Simulation summary

PdNi3Sn2Si2 (space group Pm), -1.5% biaxial strain in the (001) plane, other dimensions held / WC / density of states within about 0.2 eV of the Fermi level: 0.456 states/eV per atom / energy relative to the unstrained cell: 6.556 meV/atom / mean in-plane stress, positive in tension: -4.835 GPa
cubic VRuSi (space group F-43m, #216) / DFT-LDA / density of states within about 0.2 eV of the Fermi level: 1.591 states/eV per atom / mean Fermi velocity: 2.272 10⁵ m/s / shear modulus (Hill average): 35.56 GPa / Young's modulus (Hill average): 100.7 GPa / elastic constant C11: 241.6 GPa / elastic constant C12: 179.5 GPa
monoclinic Ni3Al4 (space group C2/m, #12), +1% uniaxial strain along [001], other dimensions held / GGA-PBE / density of states within about 0.2 eV of the Fermi level: 0.505 states/eV per atom / energy relative to the unstrained cell: 0.641 meV/atom / uniaxial stress, positive in tension: 1.584 GPa
monoclinic Si4GeCSn2 (space group Cm, #8), +1.5% biaxial strain in the (001) plane / revPBE+D3(BJ) / density of states within about 0.2 eV of the Fermi level: 0.101 states/eV per atom
tetragonal AgInSi (space group I4mm, #107) / GGA-PBE / density of states within about 0.2 eV of the Fermi level: 0.424 states/eV per atom / mean Fermi velocity: 10.09 10⁵ m/s
trigonal Sn4C3Ge (space group P3m1, #156), +0.75% uniaxial strain along [0001] / DFT-LDA / density of states within about 0.2 eV of the Fermi level: 0.252 states/eV per atom
tetragonal Pb2NbSnO6 (space group P4/mmm, #123) / GGA-PBEsol / density of states within about 0.2 eV of the Fermi level: 0.352 states/eV per atom
hexagonal MgAuP (space group P-62m, #189) / GGA-PBEsol / density of states within about 0.2 eV of the Fermi level: 0.167 states/eV per atom
NbAu (space group P4/mmm) / GGA-PBE / density of states within about 0.2 eV of the Fermi level: 0.993 states/eV per atom / mean Fermi velocity: 5.112 10⁵ m/s
cubic yttrium monoantimonide (space group Fm-3m, #225), on the lattice of YAs / DFT-LDA / density of states within about 0.2 eV of the Fermi level: 0.156 states/eV per atom / mean Fermi velocity: 8.227 10⁵ m/s / shear modulus (Hill average): 55.18 GPa / Young's modulus (Hill average): 146.6 GPa / elastic constant C11: 364.1 GPa / elastic constant C12: 31.96 GPa
hexagonal Ti4ZnGeC2 (space group P-6m2, #187) / GGA-PBEsol / density of states within about 0.2 eV of the Fermi level: 0.507 states/eV per atom
L12 Pt3Pb / DFT-LDA / density of states within about 0.2 eV of the Fermi level: 0.292 states/eV per atom / mean Fermi velocity: 2.919 10⁵ m/s
tetragonal Mn2PtPd (space group P4/mmm, #123) / revPBE (remark: not the ground state) / density of states within about 0.2 eV of the Fermi level: 0.517 states/eV per atom / mean Fermi velocity: 6.091 10⁵ m/s / spin polarisation near the Fermi level: -36.15 % / largest spin moment on one atom: 3.928 μB [measured: ordered moment = 4.093 μB (L1_0 (CuAu-I type), Pt/Pd disordered, for Mn, 296 K, neutron powder diffraction)]
monoclinic ordered Ta0.6Nb0.4C (space group Cm, #8) / optB88-vdW / density of states within about 0.2 eV of the Fermi level: 0.794 states/eV per atom
trigonal LaY2TiO6 (space group P3m1, #156) / GGA-PBEsol / density of states within about 0.2 eV of the Fermi level: 0.210 states/eV per atom / spin polarisation near the Fermi level: 99.52 % / largest spin moment on one atom: 0.836 μB
ThCr2Si2-type YIr2Si2, at 6 GPa / WC / density of states within about 0.2 eV of the Fermi level: 0.334 states/eV per atom